Simulation summary

- BaSrSi4 (P-3m1): PBE lowest ω_opt(Γ) (< 0 if imaginary) 81.37 cm⁻¹
- RhSi (rhodium monosilicide) (#14), -2.4% uniaxial strain along [001]: PBE strain energy Es 5.836 meV/atom, longitudinal stress in uniaxial tension (+) or compression (−) -5.676 GPa
- Zn3SeTe2 (P3m1), -1% biaxial strain in the (0001) plane: r2SCAN out-of-plane strain ε⊥ for the (0001) orientation 0.516 %
- Hg9Fe2K (#191): LDA theoretical band gap 0.00 eV
- rutile tin(IV) oxide (#136), +1% biaxial strain in the (001) plane: rigid-ion Morse (force field) volume 12.1 Å^3/atom; vs measured: unstrained SnO2 (P42/mnm): volume 11.92 Å³/atom (diffraction)
- Ga2Cd3O6 (#160), -1.5% uniaxial strain along [11-20]: PBE volume 13.8 Å^3/atom
- SnVSSe3 (#6): PBE total magnetic moment per atom 0.14 Bohr magnetons per atom
- MoSSe (#164), +4.5% uniaxial strain along [0001]: PET-OMAD-S+D3(BJ) (machine-learned potential) strain energy Es 7.554 meV/atom, longitudinal stress in uniaxial tension (+) or compression (−) 2.783 GPa